formula & symmetry & case & theory & remark & result & experimental value \\
\hline
ilmenite-type SnCdO3 & - & C_O, 1 in every 24 substituted & PBEsol+D3(BJ) & doubtful & theoretical widest gap near the Fermi level 0.324 eV & undoped SnCdO3 (ilmenite, R-3): band gap = 3.07 eV \\
ZnLi4N2 & R-3m & - & WC & - & theoretical widest gap near the Fermi level 1.083 eV; theoretical gap between filled and empty levels 1.083 eV & - \\
BiMg2Li2As & P-4m2 & Cd_Mg, 1 in every 8 substituted & RS-DDH & - & theoretical widest gap near the Fermi level 0.872 eV; theoretical gap between filled and empty levels 0.872 eV & - \\
InGa2AlP4 & P3m1 & neutral Ga vacancy (site 1 of 2), 32-atom cell & HSE12s & doubtful: the moment doesn't fit the electron count, so bands are partly filled on this k-mesh & theoretical widest gap near the Fermi level 0.837 eV; theoretical gap between filled and empty levels 0.000 eV; net spin moment of the cell 2 μB; largest spin moment on one atom 0.259 μB & - \\
Fe3NbLi4O12 & P2 & V_Fe⁰ (site 3 of 3), supercell size: 40 atoms & LDA+U & not the ground state & theoretical widest gap near the Fermi level 0.341 eV; theoretical gap between filled and empty levels 0.000 eV & - \\
tetragonal SiS2 & I-42d & Ga substituting for Si, 1 in 8 & mBEEF & - & theoretical widest gap near the Fermi level 4.022 eV; theoretical gap between filled and empty levels 0.000 eV & - \\
naquite (FeSi) & - & - & r2SCANh & - & theoretical widest gap near the Fermi level 1.155 eV; theoretical gap between filled and empty levels 1.155 eV & band gap = 0.06 eV (electrical transport) \\
InSc4Y3N8 & R3m & - & HSE06 & - & theoretical widest gap near the Fermi level 1.226 eV; theoretical gap between filled and empty levels 1.226 eV & - \\
AlInSc4N6 & P3m1 & C_N (site 1 of 6), 1 in every 24 substituted & r2SCAN+rVV10 & - & theoretical widest gap near the Fermi level 0.692 eV; theoretical gap between filled and empty levels 0.000 eV & - \\
WMg3O6 & R-3 & S_O (site 1 of 2), 4.17% S doping & HSE06 & - & theoretical widest gap near the Fermi level 3.804 eV; theoretical gap between filled and empty levels 3.804 eV & - \\
ordered In0.5Al2.5N2As & R3 & V_As⁰ (next to 4 Al), supercell size: 48 atoms & SG4 & - & theoretical widest gap near the Fermi level 0.809 eV; theoretical gap between filled and empty levels 0.000 eV & - \\
CrYO4F & C2/m & - & HSE06 & - & theoretical widest gap near the Fermi level 3.927 eV; theoretical gap between filled and empty levels 3.927 eV & - \\
MnY2Se4 & I41/amd & I_Se, 1 in every 16 substituted & PBEsol & doubtful: the moment doesn't fit the electron count, so bands are partly filled on this k-mesh & theoretical widest gap near the Fermi level 0.475 eV; theoretical gap between filled and empty levels 0.000 eV & - \\
ordered Ga0.8Al0.2P0.8As0.2 & I-4 & F_i⁰, supercell size: 30 atoms & r2SCAN & - & theoretical widest gap near the Fermi level 1.900 eV; theoretical gap between filled and empty levels 0.000 eV & - \\
ordered Mg0.4Cd0.2Zn0.4Te & I-4m2 & - & DD-r2SCANH & - & theoretical widest gap near the Fermi level 2.636 eV; theoretical gap between filled and empty levels 2.636 eV & - \\
NbK7As4 & Pmn21 & - & HSE06 & - & theoretical widest gap near the Fermi level 1.852 eV; theoretical gap between filled and empty levels 1.852 eV & band gap = 1.8 eV \\
RbAgPtF6 & P312 & - & vdW-DF-cx & - & theoretical widest gap near the Fermi level 2.282 eV; theoretical gap between filled and empty levels 2.282 eV & - \\
ordered Mg0.25Zn0.75S0.875Se0.125 & Pm & As_S (site 1 of 7), 1 in every 14 substituted & DSH & doubtful & theoretical widest gap near the Fermi level 1.612 eV; net spin moment of the cell 0.500 μB; largest spin moment on one atom 0.201 μB & - \\
RhNaSe2 & R-3m & Co_Rh, 1 in every 7 substituted & ωB97X & - & theoretical widest gap near the Fermi level 5.557 eV; theoretical gap between filled and empty levels 5.557 eV & - \\
CrScSr3O6 & R-3c & Ba_Sr, 8.33% Ba doping & HISS & not the ground state & theoretical widest gap near the Fermi level 5.184 eV; theoretical gap between filled and empty levels 5.184 eV; net spin moment of the cell 12 μB; largest spin moment on one atom 2.588 μB & - \\
GeSi11 & C222 & C_Ge, 1 in every 4 substituted & r2SCAN0 & - & theoretical widest gap near the Fermi level 1.837 eV; theoretical gap between filled and empty levels 1.837 eV & - \\
ordered In0.5Al0.5P0.5Sb0.5 & P2221 & As_Sb, 25% As doping & r2SCAN & - & theoretical widest gap near the Fermi level 0.610 eV; theoretical gap between filled and empty levels 0.610 eV & - \\
Al2CaTe4 & Cccm & - & HISS & - & theoretical widest gap near the Fermi level 2.397 eV; theoretical gap between filled and empty levels 2.397 eV & - \\
BaCF & C2/m & Si_C, 1 in every 8 substituted & MS1 & - & theoretical widest gap near the Fermi level 3.058 eV; theoretical gap between filled and empty levels 3.058 eV & - \\